Formula & Space group & System & Method & Remark & Result & lab value \\
\hline
LiIO3 & P63 & +2% uniaxial strain along [0001] & PBEsol & - & unit cell dimension a 5.395 Å; unit-cell edge length c 5.164 Å; mass density 4.640 g/cm^3; average nearest-neighbor distance 1.881 Å; d$_{min}$(I–first shell) 1.832 Å; longest I bond length in the first coordination shell 1.832 Å & unstrained LiIO3 (P63): a = 5.478, c = 5.17 Å (diffraction); unstrained LiIO3 (α, hexagonal, P63): density 4.5 g/cm³ (293 K) \\
In$_{2}$NP & Pmc2$_{1}$, No. 26 & ε_[100] = -2%, uniaxial & SevenNet-l3i5+D3(BJ) (machine-learned potential) & without LO-TO splitting & highest Γ-point phonon frequency 468 cm-1 & - \\
Al$_{2}$AgCo & P4/mmm, No. 123 & -1.2% equibiaxial strain in (001) & r2SCAN & - & net magnetization 0.15 μB per atom & - \\
Ni$_{3}$Nb & Pm$\bar{3}$m, No. 221 & - & RPBE & - & cell volume per atom 12.8 Å³/atom & Ni3Nb (Pmmn): volume 12.32 Å³/atom (diffraction) \\
MoW$_{2}$ & Fmmm, No. 69 & ε_[010] = +0.75%, uniaxial & PET-MAD-S 1.6 (machine-learned potential) & - & cell volume per atom 15.9 Å³/atom & - \\
RuIr2 & P-3m1 & - & PBE & - & density of states within about 0.2 eV of the Fermi energy 0.919 states/eV per atom; mean Fermi speed 6.320 10⁵ m/s & - \\
Ge$_{2}$As$_{2}$Te$_{5}$ & P$\bar{3}$m1, No. 164 & ε_[11$\bar{2}$0] = +1.5%, uniaxial & HSE06@PBE & doubtful: the k-points may have missed a band edge, or a crossing of bands & calculated min. direct gap 0.595 eV & - \\
BiSbS$_{3}$ & - & 2D sheet & MS2 & - & ionization potential 5.96 eV & - \\